First-principles data

When ZrCo2Al (I4/mmm) is calculated with rVV10, the net magnetic moment μ is 0.25 μB per atom. Measurements on ZrCo2Al (Fm-3m) find a saturation moment per atom of 0.152 μB (at 4.2 or 5 K).
We ran PET-OMAD-S (machine-learned potential) on L10 PdCu (P4/mmm) and found that its cell volume per atom is 13.0 Å³ per atom. As measured, PdCu (Pm-3m) has a volume of 13.34 Å³/atom (diffraction).
When H₃SI (R3m) is calculated with HSE06+D3, the highest phonon frequency at q = 0 for the cell used in the calculation is 2307 cm⁻¹.
When Ca₂ZnO₃ (Pnma) is calculated with MACE-MPA-0+D3(BJ) (machine-learned potential), the lowest zone-center optical phonon frequency (negative if imaginary) is 75.33 cm⁻¹.
When PtAu₅ (C2/m) (under an applied pressure of 4 GPa) is calculated with EAM (force field), the lowest zone-center optical phonon frequency (negative if imaginary) is 44.98 cm⁻¹.
When Ag2HgGeSe3Te (Cm) (at 4 GPa) is calculated with r²SCAN, the cell volume per atom is 25.3 Å³ per atom.
We ran GGA-PBEsol on RhCuTe4 (P2/m) (+0.8% uniaxial strain along [100]) and found that its N(E) within ~0.2 eV of EF is 0.446 states/eV per atom, its total energy per atom referenced to zero strain is 0.317 meV per atom and its longitudinal stress in uniaxial tension (+) or compression (−) is 0.470 GPa.
When SrGaAlS₄ (P4/nbm) is calculated with PET-OMat-S (machine-learned potential), the ΔEf is -1.31 eV atom⁻¹.
We ran MACE-MPA-0 (machine-learned potential) on Al₄GeO₈ (C2/m) and found that its G_VRH is 95.35 GPa, its Young's modulus (Voigt–Reuss–Hill average) is 240.9 GPa, its Poisson's ratio νH in the Hill approximation is 0.263, its aggregate compressional wave velocity VP is 8.765 km/s, its vt (polycrystal) is 4.970 km/s and its θD from elastic constants is 758.4 K.
We ran LDA on HfPdNiGa (F4̄3m) and found that its cell volume per atom is 14.4 Å³ per atom.
When PbO (P63/mmc) is calculated with HSE, the cell volume per atom is 17.4 Å³ per atom. When PbO (P4/nmm) is measured, the volume is 19.67 Å³/atom (182 K, diffraction).
When Fr₄Au₄Se₃S (Imm2) (under an applied pressure of 3 GPa) is calculated with HSE, the calculated lowest direct bandgap is 2.783 eV.
When LaCuO₂ (P6₃/mmc) ((0001) biaxial strain, ε = +1%) is calculated with GGA-PBEsol, the total energy per atom referenced to zero strain is 1.583 meV per atom and the average in-plane stress (tensile positive) is 1.704 GPa.
We ran PBEsol+SOC on TiCo2Sn (Fm-3m) (on the lattice of HfCo2Sn) and found that its N(E) within ~0.2 eV of EF is 0.326 states/eV per atom, its maximum local spin moment is 1.090 Bohr magnetons and its highest atom-resolved orbital moment mL in absolute value is 0.046 Bohr magnetons. In experiments on unstrained TiCo2Sn (Fm-3m), the ordered moment is 1.03 μB (for Co, Moment per Co).
When Mg₄Cu₂In (R3̄m) is calculated with r2SCAN+SOC (remark: doubtful: it includes the strain energy of another functional's geometry), the ΔEf is -0.02 eV atom⁻¹.
When hexagonal diamond elemental silicon (P6₃/mmc) is calculated with GW (G₀W₀@r2SCAN), the calculated band gap Eg is 1.04 eV. In experiments on Si (P63/mmc), the band gap is 1.2 eV (4-layer polytype, optical transmission).
When Cs₄H₄TeS₃ (Cm) (lattice parameters set to Rb₄H₄TeS₃ values) is calculated with GGA-PBEsol, the lowest zone-center optical phonon frequency (negative if imaginary) is 24.01 cm⁻¹.
We ran MACE-MPA-0 (machine-learned potential) on Hf₄GaSi (I422) and found that its G_VRH is 72.29 GPa, its Young's modulus (Voigt–Reuss–Hill average) is 184.6 GPa, its C11 is 218.2 GPa, its C12 is 123.6 GPa, its C13 is 88.67 GPa and its C33 is 207.6 GPa.
When Ta₄Al₂CN (P3̄m1) is calculated with PET-OMat-S (machine-learned potential), the ΔEf is -0.61 eV atom⁻¹.
When Cs2Sn2Cl5I (Amm2) (-2% biaxial strain in the (001) plane) is calculated with HSE (remark: without LO-TO splitting), the highest-frequency Γ mode without LO–TO splitting is 250 cm⁻¹.
When CuAlSTe (I212121) is calculated with SCAN, the calculated band gap Eg is 1.12 eV.
We ran MACE-MPA-0 (machine-learned potential) on MnCuPt8 (P4/m) (remark: not the ground state) and found that its ΔEf is -0.15 eV atom⁻¹.
We ran HSE on 2-manganese tetraphosphide ((010) biaxial strain, ε = -2%) and found that its lowest zone-center optical phonon frequency (negative if imaginary) is 175.3 cm⁻¹.
When Be₂Zn₂S₃Se (Pm) is calculated with WC, the calculated band gap Eg is 2.46 eV.